Simulation summary

Task: estimate the r2SCAN meta-GGA result for Zr_Ti in Zn6AgTi (space group P4/mmm, #123) (1/4 substitution).
Answer: substitution energy -0.26 eV

Q: What does HISS give for a sheet of In2ZrI6 (space group R-3) (1 layer)?
A: The computed band gap is 2.23 eV.

Task: estimate the SOGGA result for neutral V_Ta (site 1 of 2) in NbTa2HfC4 (space group Pmm2, #25) (supercell size: 32 atoms) (remark: doubtful).
Answer: density of states within about 0.4 eV of the Fermi level 0.267 states/eV per atom

Task: estimate the HSE06+D3(BJ) result for Ga3InS4 (space group Cm, #8).
Answer: computed band gap 2.11 eV

Task: estimate the HSE06 hybrid DFT result for a (1 1 0) slab of ZnNiTi4 (space group P4/mmm, #123) (4.2 Å thick) (remark: doubtful: it includes the strain energy of another functional's geometry).
Answer: surface energy 1.99 J/m2

Q: What does N12 give for a (1 0 0) slab of ZnPtSr2 (space group P2_1/m, #11) (5.8 Å thick)?
A: The work function is 2.70 eV.

Q: What does AM05 give for Pt2ZnSi2 (space group C2/m)?
A: The density of states within about 0.4 eV of the Fermi level is 0.271 states/eV per atom.

Q: What does SevenNet-0 (machine-learned potential) give for Zr2Sc2N3 (space group C2/m, #12)?
A: The shear modulus (Hill average) is 73.71 GPa, the Young's modulus (Hill average) is 194.8 GPa, the Poisson's ratio (Hill average) is 0.321, the longitudinal speed of sound in a polycrystal is 7.127 km/s, the transverse speed of sound in a polycrystal is 3.659 km/s and the elastic Debye temperature is 511.8 K.

Task: estimate the vdW-DF3-opt1 result for a (1 0 1) slab of Mo4VGe3 (space group I4/mcm, #140) (10.9 Å thick).
Answer: work function 4.56 eV

Task: estimate the r2SCAN meta-GGA result for Ru_Rh in RhBO3 (space group R-3c, #167) (1/8 substitution) (remark: doubtful).
Answer: substitution energy -0.01 eV

Q: What does r2SCAN meta-GGA give for SnNiRhLaSb (space group Cmme, #67)?
A: The lattice constant a is 6.264 Å, the lattice constant b is 6.265 Å and the lattice constant c is 10.53 Å.

Task: estimate the r2SCAN+D3(BJ)-ATM result for the (100) surface of Pd2PtSn2 (space group Cmc21) (8.6 Å film).
Answer: work function 4.60 eV

Q: What does r2SCAN+D3(BJ)-ATM give for Sn2Pd4MgSr (space group R-3m, #166)?
A: The computed band gap is 0.00 eV.

Task: estimate the DFT (PBEsol) result for V3WB8 (space group P6/mmm).
Answer: bulk modulus 312 GPa

Task: estimate the DFT (PBEsol) result for a (10-10) slab of Sn2In6Mg (space group P-3m1, #164) (9.0 Å thick).
Answer: computed band gap 0.00 eV

Task: estimate the DFT (PBEsol) result for a (11-20) slab of SnHgS (space group P3m1, #156) (7.9 Å thick).
Answer: ionization energy 4.63 eV

Q: What does r2SCAN meta-GGA give for a neutral Pd-on-Sc antisite in ScPd2In2 (space group P-3m1) (30-atom cell, from the pure elements)?
A: The defect formation energy is 1.80 eV.

Q: What does r2SCAN+D3(BJ)-ATM give for HgK2Te2 (space group C2/m, #12) (remark: doubtful: it relaxed to a cell whose proportions differ from the given one's by over 8%)?
A: The volume is 42.3 Å³/atom.

Task: estimate the rev-vdW-DF2 result for Mo2VO8 (space group P-3m1, #164).
Answer: density of states within about 0.4 eV of the Fermi level 0.283 states/eV per atom, spin polarisation near the Fermi level 73.59 % and largest spin moment on one atom 0.812 μB

Task: estimate the DFT (PBEsol) result for Hf_V in MoV2Si (space group P4_2/mmc, #131) (1/16 substitution) (remark: doubtful: the average over energy may be far from the value at the Fermi level itself, and can even change the other way).
Answer: density of states within about 0.4 eV of the Fermi level 0.830 states/eV per atom

Task: estimate the PET-OMat-S (machine-learned potential) result for Zn2Ge2P3Sb (space group C2, #5).
Answer: elastic Debye temperature 349.7 K

Q: What does r2SCAN+D3(BJ) give for S_As (site 1 of 2) in Ga3NPAs (space group Cm, #8) (1/6 substitution)?
A: The density of states within about 0.4 eV of the Fermi level is 0.086 states/eV per atom.

Q: What does r2SCAN+rVV10+SOC give for Au_Pd in Pd2Pt9Sb (space group P4/mmm, #123) (1/8 substitution) (remark: doubtful: it includes the strain energy of another functional's geometry)?
A: The substitution energy is 0.33 eV.

Task: estimate the HSE06 hybrid DFT result for Li_Ag in ZnAgNiLa2 (space group P2_1/m, #11) (doped with 12.5% lithium).
Answer: density of states within about 0.4 eV of the Fermi level 0.618 states/eV per atom

Q: What does HSE06 hybrid DFT give for Ru3CaBaO10 (space group Cm, #8) (remark: doubtful)?
A: The net moment is 0.13 μB/atom.

Task: estimate the DFT (PBEsol) result for the (110) surface of Ca2AuGa (space group P4/mmm) (10.1 Å film).
Answer: work function 3.02 eV

Task: estimate the DFT (PBEsol) result for Ba2ZrTiO6 (space group Fm-3m).
Answer: lattice constant a 8.146 Å, density 6.264 g/cm³, mean distance to the nearest neighbour 2.170 Å and mean distance from Ba to its 12 nearest neighbours 2.881 Å

Q: What does HSE06 hybrid DFT give for BiSnTi4N2 (space group P-6m2, #187)?
A: The density of states within about 0.2 eV of the Fermi level is 0.440 states/eV per atom.

Q: What does DFT (PBEsol) give for Ga2Cu3Au6 (space group P-1, #2)?
A: The density of states within about 0.4 eV of the Fermi level is 0.293 states/eV per atom.

Q: What does HSE12 give for Hg_In (site 1 of 3) in GaIn3Sc2N6 (space group P3m1, #156) (1/9 substitution)?
A: The computed widest gap near the Fermi level is 1.858 eV, the computed gap between filled and empty levels is 0.000 eV, the net spin moment of the cell is 1 μB and the largest spin moment on one atom is 0.163 μB.

As measured, KBH4 (P42/nmc) has a volume of 12.01 Å³/atom (diffraction).
Q: What does DFT (PBEsol) give for tetragonal KBH4?
A: The volume is 11.7 Å³/atom.

Q: What does r2SCAN+D3(BJ) give for Pt3HfSe8 (space group C2/m, #12)?
A: The computed smallest direct gap is 0.646 eV.